Calculated properties

Within PBE+D3(BJ), MoW2VSe8 (space group P-6m2, #187) is found to have a mass per unit volume of 8.061 g/cc, an average distance from each atom to its closest neighbor of 2.520 Å, a unit-cell edge length a of 3.283 Å, a unit-cell edge length c of 25.31 Å and a V-site bond length averaged over the 6 nearest neighbours of 2.478 Å. ScAlIn2N4 (space group P2/m) (+2% biaxial strain in the (001) plane) was studied in PBE (remark: doubtful), where its ⟨ε∞⟩ equals 9.329. PdPtCo2Si2 (space group P-4m2, #115) (+4.5% [001] uniaxial strain, lateral dimensions fixed) was studied in PBEsol, where its mean density of states in a window of roughly ±0.2 eV centred on EF equals 0.550 states/eV per atom, its total energy per atom referenced to zero strain equals 26.99 meV per atom and its uniaxial stress σ (positive in tension) equals 13.25 GPa. In the lab, SiC (F-43m) shows a volume of 10.35 Å³/atom (diffraction). Within PET-OMAD-S (machine-learned potential), 3C-silicon carbide (space group F-43m, #216) is found to have a cell volume per atom of 10 Å3/atom.